DFT results

## InScN$_{2}$ (space group #160)
LDA results
cell volume per atom: 15 Å3/atom

## B3 zinc oxide
PBEsol on HSE06 bands + SOC results
directionally averaged electron mobility at 300 K: 310.2 cm² V⁻¹ s⁻¹
average electron mobility in the strained plane at 300 K: 310.2 cm² V⁻¹ s⁻¹
electron mobility perpendicular to the strained plane at 300 K: 310.2 cm² V⁻¹ s⁻¹
experimental value: ZnO (zincite, P63mc): electron mobility 200 cm²/(V s) (lattice mobility)

## WZrN (space group #156)
r²SCAN results
remark: without LO-TO splitting
highest optical phonon frequency at Γ: 548 cm⁻¹

## wurtzite germanium carbide
WC results
direction-averaged hole mass m$_{h}$ (harmonic mean): 0.453 m_e

## AlLiSi (space group #216), +1% biaxial strain in the (110) plane
MACE-MPA-0 (machine-learned potential) results
lowest optical-branch frequency at the BZ center (negative for an imaginary mode): 300.4 cm⁻¹

## AlCuHf$_{2}$ (space group #123), on the lattice of Ti2CuAl
PET-OMat-S (machine-learned potential) results
isotropic shear modulus μ (Hill approximation): 73.02 GPa
aggregate Young's modulus Y (VRH): 196.1 GPa
elastic tensor component C$_{11}$: 267.6 GPa
elastic tensor component C$_{12}$: 192.4 GPa
elastic tensor component C$_{13}$: 173.0 GPa
elastic tensor component C$_{33}$: 262.7 GPa

## calcium cyanamide (CaCN$_{2}$) (space group #166)
PBEsol results
theoretical E$_{g}$: 3.5 eV

## rocksalt strontium oxide (space group #225), -0.5% biaxial strain in the (111) plane
PBEsol+D3(BJ) results
elastic strain energy: 0.520 meV/atom
direction-averaged in-plane stress σ$_{ip}$ (positive for tension): -0.945 GPa

## Ni$_{2}$Lu Laves phase
PET-OMAD-S (machine-learned potential) results
remark: without LO-TO splitting
highest optical phonon frequency at Γ: 290 cm⁻¹

## NiCu2Al (space group F-43m)
r²SCAN results
electronic density of states near the Fermi level (within about 0.2 eV): 0.382 states/eV per atom
Fermi-surface average of v$_{F}$: 8.485 10⁵ m/s
orientationally averaged unscreened plasma frequency: 7.964 eV
(ρλ)_avg over directions: 6.715 10⁻¹⁶ Ω m²

## PbBiAu$_{4}$ (space group #216)
PBE results
remark: doubtful: it includes the strain energy of another functional's geometry
enthalpy of mixing ΔH$_{mix}$ from the Fd$\bar{3}$m end members Au$_{2}$Pb and Au$_{2}$Bi: -5.551 meV/atom

## PbSe2 (space group P42/mnm)
r²SCAN results
electronic density of states near the Fermi level (within about 0.2 eV): 0.542 states/eV per atom

## GaAlN2 (space group P3m1)
PBE results
direction-averaged hole mass m$_{h}$ (harmonic mean): 0.675 m_e

## AlW$_{2}$Ti (space group #123)
PBEsol results
elastic tensor component C$_{13}$: 122.8 GPa
elastic tensor component C$_{33}$: 370.4 GPa
elastic tensor component C$_{44}$: 79.03 GPa
orientationally averaged unscreened plasma frequency: 4.991 eV
intraband plasma energy for polarisation parallel to the basal plane: 3.494 eV
unscreened plasma frequency along c: 7.092 eV

## B2NP (space group P-4m2)
GFN1-xTB (tight binding) results
cell volume per atom: 9 Å3/atom

## beryllium oxide (BeO) (space group #225)
LDA results
cell volume per atom: 6 Å3/atom
experimental value: BeO (P63mc): volume 6.90 Å³/atom (diffraction)

## AlB2-type niobium diboride (space group #191), +1% uniaxial strain along [11-20]
PBEsol results
lowest optical-branch frequency at the BZ center (negative for an imaginary mode): 423.1 cm⁻¹
electron-phonon coupling strength λ: 0.697
300 K electron mean free path: 7.740 nm
experimental value: unstrained NbB2 (P6/mmm): electron–phonon coupling constant 0.36 (polycrystal, by McMillan's formula, McMillan formula from calorimetric Tc and Debye temperature)

## rocksalt cesium bromide
PBE+SOC results
remark: doubtful
direction-averaged hole mass m$_{h}$ (harmonic mean): 1.363 m_e

## GaInAsP$_{3}$ (space group #156)
PBEsol results
formation energy from the elements: 0.0 eV/atom

## hexagonal lithium iodide, +3% shear strain between [11-20] and [0001]
PBEsol results
elastic strain energy: 0.380 meV/atom
σ$_{shear}$: 0.127 GPa

## NiRu (space group #123)
PBE results
cell volume per atom: 12 Å3/atom

## Mo$_{2}$SbP (space group #187)
PBEsol results
formation energy from the elements: -0.3 eV/atom

## ZrHfCO (space group #123)
r²SCAN results
incompressibility: 238 GPa

## NaLi2Co3O6 (space group C2/m)
PBEsol results
average bond length from Li to its 6 closest atoms: 2.157 Å
average bond length from Na to its 6 closest atoms: 2.199 Å